How well do first-principles methods describe C16H18 (P21/c)?

Volume: calculated: r2SCAN+rVV10 8.47 Å³/atom | lab: 9.42 Å³/atom (293 K, diffraction)